Q: What does BEEF-vdW give for CaCo2Si2 [I4/mmm] ((001) biaxial strain, ε = -2.4%)?
A: The atomic volume is 15 Å³ per atom.

Q: What does WC give for KSrBiI6 [P312] (remark: doubtful)?
A: The hole effective mass (harmonic mean over directions) is 1.711 m_0.

Experiment gives Cu2SnS3 (Cc) at ambient pressure a volume of 20.06 Å³/atom (293 K, diffraction).
Task: estimate the hybrid DFT (HSE06) result for dicopper tin trisulfide [Imm2] (under an applied pressure of 3 GPa).
Answer: atomic volume 20 Å³ per atom

Q: What does HSE06+D3(BJ) give for AuGaTe2 [P1] ((001) biaxial strain, ε = +0.5%)?
A: The calculated lowest direct band-gap energy E_dir is 1.323 eV.

Q: What does DFT (PBEsol) give for La2OCl [R-3m]?
A: The bulk elastic modulus is 86 GPa.

Q: What does GFN1-xTB (tight binding) give for ordered GaAs0.8Sb0.2 [R3m]?
A: The second-order elastic constant C44 is 22.86 GPa, the ν (Hill average) is 0.304, the Vickers hardness (empirical model) is 3.789 GPa, the aggregate compressional wave velocity VP is 4.181 km/s, the isotropic aggregate VS is 2.218 km/s and the elastic Debye temperature θD is 252.2 K.

Task: estimate the hybrid DFT (HSE06) result for Gd3Sc3TeO12 [R3].
Answer: CBM effective mass 0.82 m_0

Q: What does hybrid DFT (HSE06) give for LiScAlBiO6 [R3] (+1.5% uniaxial deformation along [1-100])?
A: The calculated lowest direct band-gap energy E_dir is 2.752 eV.